First-principles data

| Crystal | Space group | Case | experiment | Functional | Remark | Result |
|---|---|---|---|---|---|---|
| ordered Ga0.5Al0.5P | - | (11-20)-oriented film, about 8 Å thick ({110} on the underlying cubic axes), with N for the outermost P | - | DFT (PBE) | - | EA 4.71 eV |
| B2 NiAl | Pm-3m | (110) surface, 6.1 Å film | - | DFT (PBE) | - | specific surface energy 1.57 J/m2 |
| TiGeSi(110) | C2/c | 7.6 Å film | - | DFT (r2SCAN) | - | work function φ 3.39 eV |
| ordered Sn1.5Si1.5N4 | P-6 | neutral missing nitrogen atom (VN) (next to 1 Si), 28-atom cell, from the pure elements | - | DFT (LDA) | doubtful: it includes the strain energy of another functional's geometry | defect formation enthalpy ΔH_f 2.21 eV |
| SnGeSi4 | P-1 | - | - | DFT (PBE) | doubtful: it includes the strain energy of another functional's geometry | formation energy 0.07 eV atom⁻¹ |
| fluorite-type niobium dihydride | Fm-3m | carbon substituting for hydrogen (CH), 1 in 16 | - | DFT (PBE) | - | substitution energy 1.81 eV |
| lead tin telluride (PbSnTe2) | - | (110)-oriented film, about 10 Å thick ({100} on the underlying cubic axes), with Pt for the outermost Sn | - | DFT (PBEsol) | - | work function φ 4.72 eV |
| TiNbRu2 | P4/mmm | Ag substituting for Ti, under +1% of biaxial strain in the (001) plane, 12.5% Ag | - | DFT (PBEsol) | - | unit-cell parameter a 4.418 Å; unit cell dimension c 3.065 Å; ⟨d⟩ from the doped site to its 8 NNs 2.777 Å; change in average atomic volume 0.174 % |
| AuCuSn2 | Pnnm | (010) surface, 3.6 Å film | - | DFT (LDA) | - | specific surface energy 0.74 J/m2 |
| SnPtS4 | P2/m | sheet, 1 layer | - | DFT (LDA) | - | hole conductivity effective mass (directional harmonic mean) 0.473 m_e |
| Sn3TiS7Se | - | neutral antisite selenium on the sulfur sublattice (SeS) (site 3 of 5) in a sheet, 36-atom cell | - | SCAN | - | valence band maximum below the vacuum level 6.75 eV |
| ferroelectric lithium niobate | - | - | formation enthalpy -1342 kJ/mol (rhombohedral, powder, 298 K, oxide melt solution calorimetry with thermochemical cycle) | DFT (r2SCAN) | doubtful: it includes the strain energy of another functional's geometry | formation energy -2.82 eV atom⁻¹ |
| tungsten digermanide(001) | I4/mmm | 12.3 Å film | - | DFT (PBEsol) | - | average nearest-neighbour interatomic distance 2.677 Å; film thickness measured between the outermost atomic centers 10.97 Å; minimum nearest-neighbour distance 2.659 Å |
| cobalt nickel silicide (CoNiSi4) | R-3m | (11-20)-oriented surface, 3.8 Å film | - | DFT (LDA) | - | work function φ 4.85 eV |
| intermetallic FeCo2Pd | P4mm | - | - | PET-OMat-S (machine-learned potential) | - | Hill-averaged shear modulus G_H 69.29 GPa; VRH-averaged elastic modulus E 182.5 GPa; elastic stiffness constant C11 275.6 GPa; elastic stiffness constant C12 69.53 GPa; elastic stiffness constant C13 145.3 GPa; elastic stiffness constant C33 227.0 GPa |
| Cd4S3Se | P3m1 | - | - | DFT (r2SCAN) | - | unit-cell parameter a 4.206 Å; unit cell dimension c 13.69 Å |
| Pt2Ti2GeSi | R3m | - | - | HSE03 | - | calculated band gap E_g 1.49 eV |
| β-Si3N4 | P63/m | (0001) surface, 5.9 Å film | - | PBEsol+D3 | - | valence band maximum below the vacuum level 6.10 eV |
| Cd2PCl | P3m1 | sheet, 3 layers | - | PBEsol+D3 | - | cleavage energy 0.47 J/m2 |
| CaZn2Sb2 | P-3m1 | (11-20) surface, 8.8 Å film | - | DFT (PBEsol) | - | EA 3.31 eV |
| ordered NiGe0.5Si0.5(010) | P21/m | 8.4 Å film | - | DFT (PBEsol) | - | specific surface energy 1.90 J/m2 |
| Mo2S2SeTe | P3m1 | P substituting for Te, 1 in 4 | - | rev-vdW-DF2 | - | substitution energy 0.02 eV |
| D022-TiGa3 | I4/mmm | (100) surface, 9.5 Å film | - | DFT (PBEsol) | - | work function φ 4.44 eV |
| Ge2SbGaTe5 | P3m1 | phosphorus substituting for tellurium (PTe) (next to 3 Ge and 3 Sb), 5% P | - | rev-vdW-DF2 | - | unit-cell parameter a 4.173 Å; unit cell dimension c 16.67 Å; ⟨d⟩ from the doped site to its 6 NNs 2.814 Å; change in average atomic volume -1.585 % |